DFT results

Compound & Space group & Case & Functional & Remark & CBM depth below vacuum [eV] & experiment \\
\hline
TlPbI3 & Cmcm & (110) surface, 13.1 Å film & HSE03 & - & 3.50 & - \\
Cs2NaBr3 & P-3m1 & (11-20) surface, 4.7 Å film & PBEsol & - & 1.50 & - \\
ferruccite (NaBF4) & Cmcm & (001) surface, 3.5 Å film & PBEsol & - & 1.52 & - \\
Al2PAs & P3m1 & (11-20) face, film thickness 11.9 Å & r2SCAN & - & 3.80 & - \\
rock salt strontium monoxide & - & (110) face, film thickness 7.2 Å & r2SCAN & - & 0.97 & SrO (Fm-3m): electron affinity 1 eV \\
Sr2ZnWO6 & P21/c & (010) surface, 5.6 Å film & PBE & - & 2.25 & - \\
indium monoiodide & Cmcm & (001) face, film thickness 11.7 Å & r2SCAN & - & 3.43 & - \\
Sn7S2Se5 & C2/m & (110) surface, 8.1 Å film & r2SCAN & - & 4.04 & - \\
TiSn2S6 & C2/m & 2D sheet, 2-layer-thick film & PBEsol & - & 5.95 & - \\
InScO3 & P3m1 & (11-20) face, film thickness 11.8 Å & PBEsol & - & 3.07 & - \\
CuPt-ordered InGaP2 & R3m & (11-20) face, film thickness 8.0 Å & PBEsol & - & 4.06 & - \\
CsYHgSe3 & Cmcm & (110) face, film thickness 4.1 Å & r2SCAN & - & 2.82 & - \\
GaAlN2 & P3m1 & (11-20) face, film thickness 7.9 Å & HSE06@PBE & - & 3.16 & - \\
MgBi2TiO6 & R-3 & (11-20) face, film thickness 11.3 Å & PBE+rVV10L & - & 3.72 & - \\
LaOBiSeS & - & 2D sheet & PBE & - & 4.31 & - \\
aluminium nitride & - & (10-10) face, film thickness 5.4 Å & rSCAN & - & 3.01 & AlN (P63mc): electron affinity 1.9 eV \\
Al5GaTe3Se3 & - & 2D sheet & r2SCAN & doubtful & 3.46 & - \\
2H-tungsten(IV) telluride & - & 2D sheet, 2-layer-thick film & HSE06@PBE & - & 3.29 & - \\
InAlPSb & R3m & (11-20) surface, 4.2 Å film & PBEsol & - & 3.74 & - \\
In4GaP4As & Cm & (010) face, film thickness 6.2 Å & PBE+D3(BJ) & - & 4.48 & - \\
Sb2Se2Te & R3m & 2D sheet, 1-layer slab & LDA & doubtful & 5.10 & - \\
ScAlN2 & P3m1 & (11-20) face, film thickness 5.0 Å & PBE & - & 2.57 & - \\
Al4PAsSb2 & Cm & (010) face, film thickness 8.3 Å & r2SCAN & - & 4.13 & - \\
Al5P3As2 & Imm2 & (100) face, film thickness 7.9 Å & HSE06@PBE & - & 3.98 & - \\
NaSb & P21/c & (001) surface, 11.0 Å film & r2SCAN & - & 2.44 & - \\
Ge2SbAuTe5 & P3m1 & (11-20) face, film thickness 8.6 Å & PBEsol & - & 4.30 & - \\
SrPbCl4 & - & slab model of the (11-20) surface, thickness ≈ 8 Å, indexed as {110} in the underlying cubic cell, Ca substituted for the outermost Pb & r2SCAN & - & 1.86 & - \\
Ca2Si2As3Br3 & Cm & (010) surface, 8.2 Å film & PBEsol & - & 4.25 & - \\
CdSiBi2 & I-42d & (110) face, film thickness 9.2 Å & r2SCAN & - & 4.21 & - \\
BaSnF4 & P4/nmm & sheet, 2 layers & HSE06@PBE & - & 1.91 & - \\
caesium triiodide & Pnma & (001) face, film thickness 5.0 Å & r2SCAN & - & 3.93 & - \\
zinc-blende ZnSe & F-43m & (110) surface, 8.0 Å film & PBEsol & - & 3.79 & electron affinity 4.12 eV ((110) face, photoemission ionisation energy minus band gap) \\